Within DFT (r2SCAN), D03 Fe3Ni is found to have a cell volume per atom of 11.6 Å3/atom.

Sm3TiSb5 [P63/mcm, hexagonal] was studied in DFT (PBEsol), where its cell volume per atom equals 25.1 Å3/atom. Measurements on it find a volume of 25.49 Å³/atom (295 K, diffraction).

Fe6CoSi [R-3m] was studied in DFT (r2SCAN), where its cell volume per atom equals 11.4 Å3/atom.

Cu2ZnSnTe2S2 [C2, monoclinic] was studied in r2SCAN+rVV10, where its cell volume per atom equals 23.6 Å3/atom.

Within DFT (r2SCAN), Hf2Ni3As3 [Pnma] is found to have a cell volume per atom of 15.1 Å3/atom.

Within hybrid DFT (HSE06), GaAlN2 [P3m1] is found to have a cell volume per atom of 10.9 Å3/atom.

Within r2SCANh, Sr2W3O10 [C2/m, monoclinic] is found to have a cell volume per atom of 12.8 Å3/atom.

Sr3Si2As4 [C2/c, monoclinic] was studied in r2SCAN+rVV10, where its cell volume per atom equals 26.7 Å3/atom. In the lab, Sr3Si2As4 (C2/c) shows a volume of 26.78 Å³/atom (diffraction).